DFT results

| Crystal | Space group | Case | Theory | Formation energy [eV per atom] | observed |
|---|---|---|---|---|---|
| tetragonal Be4PtIr4Os | P4/mmm | - | r2SCAN meta-GGA | -0.53 | - |
| trigonal Mo2InKO8 | P-3m1 | no spin | r2SCAN meta-GGA | -2.13 | - |
| monoclinic Ta2PdS6 | C2/m | - | r2SCAN+rVV10 | -0.97 | - |
| YCl3 | P63/m | - | r2SCAN+rVV10 | -2.70 | YCl3 (C2/m): formation enthalpy -1006 kJ/mol, or -2.606 eV/atom (298 K, solution calorimetry in 4 N HX) |
| delta-Al3Ni2 | - | - | r2SCAN meta-GGA | -0.64 | formation enthalpy -67.5 kcal/mol (298 K) |
| CaCu2Si | P63/mmc | - | r2SCAN meta-GGA | -0.34 | - |
| tetragonal WCu2Te4 | I-42m | - | r2SCAN+rVV10 | -0.06 | - |
| tetragonal Ga2Au2Sb | I4/mmm | - | r2SCAN meta-GGA | -0.03 | - |